First-principles data

| formula | space group | case | method | result | measured |
|---|---|---|---|---|---|
| InGaN$_2$(100) surface | Pmn2$_1$, No. 31 | 6.8 Å thick film | DFT-PBEsol | theoretical bandgap 0.9 eV | In0.5Ga0.5N (alloy, wurtzite, P63mc): band gap = 1.75 eV (film, 295 K, optical absorption) |
| HfSSe | P3m1 | sheet, 3 layers | vdW-DF-cx | theoretical bandgap 0.5 eV | - |
| gallium(III) phosphide (GaP) | - | (11-20) film, approximately 8 Å thick | DFT-PBEsol | ionisation energy 5.6 eV | - |
| antimony(III) telluride (Sb$_2$Te$_3$) | R-3m, No. 166 | sheet, 1-layer | revPBE+D3 | ionisation energy 4.9 eV | - |